DFT results

When Co(Al)⁰ in cobalt blue (CoAl₂O₄) (28-atom supercell, elemental reference states) is calculated with r²SCAN+rVV10 (remark: doubtful: it includes the strain energy of another functional's geometry), the E_f is 5.80 eV.

We ran GGA-PBE on a neutral Se vacancy in a sheet of TiSSe (36-atom cell) and found that its separation of the outermost nuclei along the surface normal is 3.153 Å, its average outward displacement of the defect's nearest neighbors is 0.350 Å and its displacement d_max of the most displaced host atom is 0.356 Å.

When the (1 1 0) surface of zinc-blende boron nitride (film 5.1 angstroms in thickness) is calculated with HSE06@PBE, the E_vac − E_VBM is 7.41 eV.

When trirutile cobalt tantalate is calculated with r²SCAN, the net magnetization is 0.33 μ_B/atom.

When the (0 0 1) surface of rutile tin dioxide (space group P4₂/mnm) (film 4.8 angstroms in thickness) is calculated with PBE0@PBE, the calculated band gap is 2.74 eV. When bulk SnO2 (rutile, P42/mnm) is measured, the band gap is 3.5 eV.

We ran GGA-PBE on the (1 1 0) surface of Sc₃Al₂N₅ (space group I4/mmm) (film 4.3 angstroms in thickness) and found that its calculated band gap is 1.27 eV.

When the (0 0 1) surface of PdAu (space group P2/m) (film 4.6 angstroms in thickness) is calculated with GGA-PBE, the WF is 5.44 eV.

We ran GGA-PBEsol on Ga(Ge) in α-cristobalite germanium dioxide (space group P4₁2₁2) (x_Ga = 12.5%) and found that its M_tot per cell is 1 μB and its highest spin moment of any atom is 0.157 μB.

When V(P)⁰ (site 1 of 3) in In₃P₂As (space group C222) (24 atoms per supercell) is calculated with GGA-PBE (remark: doubtful: the moment doesn't fit the electron count, so bands are partly filled on this k-mesh), the M_tot per cell is 0.540 μB and the highest spin moment of any atom is 0.040 μB.

We ran HSE06@PBE on the (001) surface of HfZrO4 (space group P21) (10.6 Å film) and found that its EA is 1.34 eV.

We ran r²SCAN on B(Si) (site 2 of 5) in Si₅GeN₈ (space group Cc) (site fraction 1/10) and found that its lattice parameter a is 7.759 Å, its b is 13.45 Å, its cell parameter along the c axis is 5.632 Å, its average distance from the dopant site to its 4 nearest neighbors is 1.597 Å and its change in cell volume per atom is -2.208 %.

We ran MACE-MPA-0 (machine-learned potential) on InAlO₃ (space group Cm) and found that its bulk modulus is 89 GPa.

We ran MACE-MPA-0 (machine-learned potential) on Bi substituting for Ge (next to 4 Ge) in Ge2Si3 (space group C2/m) (1 in 12) and found that its substitution energy is 1.21 eV.

We ran PET-OMat-S (machine-learned potential) on indium(I) iodide (InI) (space group Cmcm) and found that its atomic volume is 39.1 Å^3/atom. Experimentally, it has a volume of 37.20 Å³/atom (diffraction).

We ran rev-vdW-DF2 on MnNiCl₂I₂ (space group Cm) and found that its lattice parameter a is 12.59 Å, its b is 3.804 Å, its cell parameter along the c axis is 6.552 Å, its theoretical density is 4.716 g/cc, its mean NN distance is 2.560 Å and its angle β between the conventional lattice vectors a and c is 100.4 deg.

We ran MACE-MPA-0+D3(BJ) (machine-learned potential) on Li₂ReCl₆ (space group R3̄) and found that its elastic modulus C44 is 2.32 GPa.

We ran MACE-MPA-0 (machine-learned potential) on V(Ge)⁰ in rhombohedral germanium telluride ((0001) biaxial strain ε = +1%, 32-atom cell, Te-rich limit) (remark: doubtful: it relaxed to a cell whose proportions differ from the given one's by over 8%) and found that its E_f is -0.02 eV.

We ran r²SCAN+rVV10 on HfTiSe₂Te₂ (space group P3m1) and found that its density of states N(E) averaged over approximately E_F ± 0.4 eV is 0.276 states/eV per atom.

We ran SevenNet-l3i5 (machine-learned potential) on Pb2HfTiO6 (space group P4/mmm) and found that its atomic volume is 13.4 Å^3/atom.

When In₃GaPAs₂Sb (space group Pm) is calculated with GGA-PBEsol, the calculated band gap is 0.00 eV.

We ran WC on the (101̄0) surface of GeHfO₄ (space group P6₃mc) (film 5.2 angstroms in thickness) and found that its EA is 4.46 eV.

When a neutral Mo vacancy (site 1 of 3) in TaWMo3P5 (space group P3m1) (30-atom cell) is calculated with DFT-LDA, the density of states N(E) averaged over approximately E_F ± 0.4 eV is 0.371 states/eV per atom.

When the (1 0 0) surface of baddeleyite-type titanium dioxide (space group P2₁/c) (film 14.1 angstroms in thickness) is calculated with r²SCAN, the EA is 5.22 eV. As measured, TiO2 (rutile, P42/mnm) has an electron affinity of 4 eV.

We ran GFN1-xTB (tight binding) on Cu₆BrCl₅ (space group P31m) and found that its bulk modulus is 58 GPa.

When a freestanding sheet of Ga₂TeSe (space group P3m1) (2-layer) is calculated with PBE+D3(BJ), the hole eff. mass (directional harmonic avg.) is 1.322 mₑ.

We ran MS2 on P(Cl)⁰ in Ba₂PCl (space group R3̄m) (28 atoms per supercell) and found that its M_tot per cell is 2 μB and its highest spin moment of any atom is 0.232 μB.

We ran r²SCAN on IrPtRh4Co6 (space group P1) and found that its theoretical density is 12.50 g/cc, its mean NN distance is 2.529 Å, its lattice parameter a is 4.925 Å, its b is 5.366 Å, its cell parameter along the c axis is 6.815 Å and its mean Ir–neighbor distance (12 nearest neighbors) is 2.624 Å.

When the (112̄0) surface of aluminum monoxycarbide (Al₂CO) (space group P6̄m2) (film 8.6 angstroms in thickness) is calculated with r²SCAN+rVV10, the EA is 2.61 eV.

We ran GGA-PBEsol on a neutral Zn-on-Sn antisite in ZnSnO3 (space group R32) (40-atom cell) and found that its highest spin moment of any atom is 0.190 μB.

We ran GGA-PBE on the (10-11) surface of Au4Ag (space group R-3m) (10.1 Å film) and found that its density of states N(E) averaged over approximately E_F ± 0.2 eV is 0.281 states/eV per atom.

We ran GGA-PBEsol on the (112̄0) surface of Ga₂AsSb (space group R3m) (film 8.3 angstroms in thickness) and found that its mean NN distance is 2.511 Å, its film thickness t from the outermost nuclear positions is 7.189 Å and its smallest interatomic separation is 2.425 Å.

We ran GGA-PBE on Y2SSe2 (space group P-6m2) and found that its ΔH_f is -1.74 eV atom⁻¹.